triclinic CaSi2O5: theory against experiment

### Formation energy
| source | value | notes |
|---|---|---|
| HSE06 | -2.974 eV/atom | calculated |
| MACE-MPA-0 (machine-learned potential) | -3.018 eV/atom | calculated |
| PBEsol | -2.97 eV/atom | calculated |
| r²SCAN+D3(BJ) | -3.173 eV/atom | calculated |
| r²SCAN | -3.119 eV/atom | calculated |
| r²SCAN+rVV10 | -3.183 eV/atom | calculated |
| experiment | -2483 kJ/mol, or -3.217 eV per atom | formation enthalpy, by high-temperature oxide melt calorimetry |